At the r2SCAN meta-GGA level, CsPbLaF6 (Imm2) shows a shear modulus G of 11 GPa and a Young's modulus of elasticity of 31 GPa.
According to r2SCAN+rVV10, TlCuTiS3 (P21/m) has a shear modulus G of 20 GPa and a Young's modulus of elasticity of 52 GPa.
At the Boltzmann equation in the hybrid HSE06 level, Ag2ZnSiTeS3 (Cm) (temperature: 300) shows an orientationally averaged κph at T = 300 K from the BTE with HSE06 force constants of 0.99 W m-1 K-1, a smallest eigenvalue of κ_lat (HSE06, phonon BTE, T = 300 K) of 0.79 W m-1 K-1, a max-to-min anisotropy ratio of the phonon thermal conductivity at 300 K from HSE06 BTE calculations of 1.41, a HSE06-BTE average phonon linewidth normalized by frequency at 300 K of 4.72 % and an off-diagonal fraction κOD/κL at 300 K from phonon Boltzmann transport at the HSE06 level of 11.13 %.
At the r2SCAN meta-GGA level, VW (Cmmm) shows a ΔHf of -0.07 eV per atom.
According to r2SCAN meta-GGA, Tl2PbS2 (P-3m1) has an average volume per atom of 29.8 Å³ per atom.
At the r2SCAN meta-GGA level, the (10-11) face of Hf6ON2 (P-31m) shows a surface formation energy of 2.30 J/m^2.
According to B3LYP, chalcopyrite copper gallium sulfide (I-42d) has an average volume per atom of 19.9 Å³ per atom. As measured, it has a volume of 18.75 Å³/atom (diffraction).
According to r2SCAN+rVV10, the (102) surface of Cu2CdGeTe4 (I-42m) has a surface formation energy of 0.50 J/m^2.
According to r2SCAN meta-GGA, NbRh2 (Cmmm) has a B0 of 256 GPa.
According to isotropic Eliashberg theory in r2SCAN, HoS (Fm-3m) has an isotropic Eliashberg Tc (r2SCAN) of 3.5 K.
At the r2SCAN, from the optical spectrum level, Mg2ZrSn (P4/mmm) shows a plasma frequency of the conduction electrons of 4.03 eV.
According to the Bethe-Salpeter equation (on r2SCAN's bands), ordered Cs0.5Li0.5Br0.5Cl0.5 (Cmcm) has an Eb^BSE (lowest singlet exciton) of 1.062 eV, an E(S1) − E(T1) of 228.1 meV, a lowest bright exciton oscillator strength for optimally polarised light of 7.68 per nm³, a total oscillator strength of the lowest bright exciton of 2.56 per nm³, an energy spacing from the lowest singlet exciton (S1) to the first nondark one of 0.000 meV and an energy separation from S1 to the first bright excitonic state of 0.000 meV.